GeS, atomically thin sheet, uniaxially strained by -0.75% along a shortest lattice vector by WC → computed min. direct gap 1.866 eV
GaN₅O₁₄ (I4̄), at 4.5 GPa by DFT-LDA → computed min. direct gap 2.005 eV
Ge4Si (C2/m) by DFT (PBE) → computed min. direct gap 0.255 eV; vs lab value: Si0.2Ge0.8 (hexagonal (lonsdaleite, 2H) random alloy, P63/mmc): band gap = 0.57 eV (nanostructure, 4 K, photoluminescence)
SrC₂-II (C2/c), -2% strain applied along the [001] axis by rSCAN → computed min. direct gap 2.944 eV
wurtzite CdTe by DFT (PBE) → computed min. direct gap 0.824 eV; vs lab value: CdTe (P63mc): band gap = 1.47 eV (film, UV-Vis absorption)
elpasolite-type Cs₂AgInF₆, -3% strain applied along the [001] axis by HSE06@PBE → computed min. direct gap 3.893 eV
α-Ge by r2SCAN+rVV10 → computed min. direct gap 0.413 eV
InGaPAs (P3m1), -1% strain applied along the [0001] axis by HSE06@PBE → computed min. direct gap 0.777 eV